CsCu4S3 (P4/mmm): calculated and measured properties

Lattice constant c. Measurements give 9.689 Å (X-ray diffraction). Calculations give 9.699 Å with r²SCAN.

Lattice constant a. Measurements give 3.975 Å (X-ray diffraction). Calculations give 3.943 Å with r²SCAN.